DFT results

optB88-vdW run on HfS3 (P2_1/m, no. 11), uniaxial [010] strain of -3% finished: calculated lowest direct bandgap = 0.948 eV [experiment: HfS3 (monoclinic ZrSe3-type, P21/m): smallest direct gap = 2.3 eV (nanostructure, UV-vis-NIR absorption)]
AM05 run on NaHClBr (Cm) finished: calculated lowest direct bandgap = 4.770 eV
HSE06 run on PbSe2 (Pa-3, no. 205), under biaxial strain of +2.4% in the (111) plane finished: calculated lowest direct bandgap = 1.159 eV, elastic strain energy = 3.765 meV atom⁻¹, average in-plane stress (tensile positive) = 0.811 GPa
HSE06 run on CdHgZn2S4 (R3m, no. 160), uniaxial [11-20] strain of -3% finished: calculated lowest direct bandgap = 1.561 eV, elastic strain energy = 4.287 meV atom⁻¹, uniaxial tensile stress (negative in compression) = -2.020 GPa
LDA run on CsNa2LaCl6 (R3, no. 146) finished: calculated lowest direct bandgap = 4.583 eV
MN12-SX run on In4Al2AsPSb4 (C2, no. 5) finished: calculated lowest direct bandgap = 0.362 eV
HSE06 run on In3AlPAs3 (Pmm2, no. 25), pressure: 4 GPa finished: calculated lowest direct bandgap = 1.367 eV
HSE06 run on ordered Cs0.5Na0.5S (Imm2, no. 44) finished: calculated lowest direct bandgap = 2.739 eV
HISS+SOC run on Tl2SnMg2Te4 (C2/m, no. 12) finished: calculated lowest direct bandgap = 1.520 eV, harmonic average of the effective mass of holes over crystal directions = 0.287 mₑ
HSE06 run on CsK4CuO2Se (P4/mmm, no. 123), uniaxial [001] strain of +0.75% finished: calculated lowest direct bandgap = 2.576 eV
GFN1-xTB (tight binding) run on SnSi5C6 (P3m1), -1.6% biaxial strain in the (0001) plane finished: calculated lowest direct bandgap = 2.427 eV
HSE06 run on SrZn2As2 (I4/mmm) finished: calculated lowest direct bandgap = 1.188 eV
HISS run on KLiCu2Br4 (I222, no. 23), uniaxial [010] strain of -0.5% finished: calculated lowest direct bandgap = 5.130 eV
HSE06+D3 run on TaTe2H (R3m, no. 160) finished: calculated lowest direct bandgap = 2.295 eV
HSE06 run on CaMgTe2 (R-3m, no. 166) finished: calculated lowest direct bandgap = 3.157 eV, harmonic average of the effective mass of holes over crystal directions = 0.333 mₑ
DD-PBE0 run on SrO (P63/mmc) finished: calculated lowest direct bandgap = 5.471 eV [experiment: SrO (Fm-3m): smallest direct gap = 5.79 eV (at X, at an unstated temperature, by optical measurements, on a single crystal)]
r2SCANh+SOC run on BaCdSe2O6 (R-3, no. 148) finished: calculated lowest direct bandgap = 5.539 eV
HSE06 run on Ga3AlPAs3 (P3m1), -1% biaxial strain in the (0001) plane finished: calculated lowest direct bandgap = 1.782 eV, elastic strain energy = 2.577 meV atom⁻¹, average in-plane stress (tensile positive) = -1.883 GPa
PBEsol run on ZnGa2O4 spinel, uniaxial [111] strain of -1.5% finished: calculated lowest direct bandgap = 2.650 eV
SCAN run on FrInTe2 (P6_3/mmc, no. 194), using the FrLuTe2 cell parameters finished: calculated lowest direct bandgap = 0.862 eV
N12-SX run on Na3HF2 (Immm, no. 71), +1.6% strain along the [001] axis, no transverse cell relaxation finished: calculated lowest direct bandgap = 6.906 eV
HSE06 run on Pb4SSe2Te (P4mm, no. 99) finished: calculated lowest direct bandgap = 0.650 eV
rMS-RPBEl run on ordered Cs0.5Rb1.5Se (P-4m2, no. 115), using the CsRb3S2 cell parameters finished: calculated lowest direct bandgap = 2.591 eV
HSE06 run on Mg2CdO3 (P-3m1, no. 164), under biaxial strain of -1.6% in the (10-10) plane finished: calculated lowest direct bandgap = 3.774 eV
r2SCAN0 run on beta-BeO, +4.5% (110) biaxial strain, out-of-plane dimension fixed finished: calculated lowest direct bandgap = 9.404 eV [experiment: unstrained BeO (wurtzite, P63mc): band gap = 10.6 eV]
HSE06 run on Pb3GeS4 (R-3m) finished: calculated lowest direct bandgap = 0.658 eV
r²SCAN run on ScBiO3 (Cc), -3% biaxial strain in the (001) plane finished: calculated lowest direct bandgap = 3.273 eV
evGW@r2SCAN run on Li3BrICl (Cc), +1.5% biaxial strain in the (100) plane, other dimensions held finished: calculated lowest direct bandgap = 7.565 eV
DSH run on CsYSe2 (R3m, no. 160) finished: calculated lowest direct bandgap = 3.875 eV
HSE06 run on Sn2PbGeSe2Te2 (Pm), +1.6% biaxial strain in the (001) plane, other dimensions held finished: calculated lowest direct bandgap = 0.796 eV
GFN1-xTB (tight binding) run on B2NP (Pmn2_1, no. 31), pressure: 9 GPa finished: calculated lowest direct bandgap = 2.334 eV
HSE06 run on Mg2ZnO3 (P-6m2, no. 187), under biaxial strain of +2% in the (0001) plane finished: calculated lowest direct bandgap = 4.168 eV